DFT results

SrBiS2F (space group #129)
functional: DFT-HSE06
calculated least direct gap: 1.22 eV
calculated band gap with spin-orbit coupling: 0.69 eV
experiment: optical gap = 1.07 eV (at an unstated temperature, by optical absorption, on a powder)

LiAl12 (100) (space group #139)
functional: DFT-r2SCAN
surface energy: 0.82 J/m2

Heusler Co2FeGe (space group Fm-3m), (110) surface
functional: DFT-r2SCAN
surface energy: 1.99 J/m2

Zr2N (space group Pmmn)
functional: DFT-r2SCAN
bulk modulus: 156 GPa

tsumoite (BiTe)
functional: r2SCAN+D4
density: 7.91 g/cm³
energy above competing phases: 3 meV/atom
states at Fermi level: 0.02 per eV per atom
experiment: density = 8.16 g/cm³ (tsumoite, natural mineral, directly measured)

ZnSO4 (space group F-43m), (331) surface
functional: DFT-r2SCAN
remark: perhaps lowered by a distortion
surface energy: 0.40 J/m2

RbCaSb (space group #129)
functional: DFT-r2SCAN
net moment: 0.00 μB/atom

NiPt2Zn (space group #65)
functional: DFT-r2SCAN
shear modulus: 84 GPa
Young's modulus: 222 GPa

Ti4CuN2 (023) (space group #63)
functional: DFT-r2SCAN
work function: 3.68 eV

MgSnO3 (011) (space group #63)
functional: DFT-r2SCAN
surface energy: 1.08 J/m2

Ca2Ti3O8 (space group #12)
functional: r2SCAN+U, scaled to measurement
energy of Mn²⁺'s emission from r2SCAN+U: 1.80 eV

Mg2HgZnSe4 (space group I-42m)
functional: a search for surface states (r2SCAN+rVV10)
remark: may differ on a face or cut of like energy
calculated reach of empty surface states into the gap: 0.00 eV
calculated reach of filled surface states into the gap: 0.06 eV
calculated part of the gap that surface states fill: 0.06 eV

ZnMn2Se4 (110) (space group #227)
functional: DFT-r2SCAN
surface energy: 0.53 J/m2

HoPt2Si2 (space group P4/nmm)
functional: DFT-r2SCAN
remark: 4f moments left out
net moment: 0.00 μB/atom

Bi3SbTe6 (space group R-3m), (0001) surface
functional: r2SCAN+rVV10
surface energy: 0.16 J/m2

Mn3Pt5 (space group Cmmm), (111) surface
functional: DFT-r2SCAN
surface energy: 2.04 J/m2

ZrRu2 (space group P63/mmc), no spin
functional: DFT-r2SCAN
shear modulus: 67.4 GPa
Young's modulus: 185 GPa

double perovskite Ba2NiWO6
functional: r2SCAN+U+rVV10
energy of formation: -2.65 eV/atom

alpha-PbO (space group #129)
functional: HSE06+D3
calculated band gap: 1.76 eV
experiment: band gap = 1.92 eV (α-PbO litharge, tetragonal)

Sb(NS2)8(AsF6)7F6 (space group #12)
functional: rev-vdW-DF2
net moment: 0.00 μB/atom

SrGeO3 (space group Pm-3m), (211) surface
functional: DFT-r2SCAN
ionization energy: 6.57 eV

SmNiSi3 (010) (space group #65)
functional: RPA, on RPBE's structures
adsorption energy of CO in the RPA: -1.23 eV

Nb6Cr7 (10-11) (space group #166), spin-unpolarized
functional: DFT-PBEsol
work function: 4.01 eV

Sc6Se5 (space group #12)
functional: r2SCAN+rVV10
density: 4.77 g/cm³
energy above competing phases: 59 meV/atom
cohesive energy: 5.16 eV/atom
states at Fermi level: 0.57 per eV per atom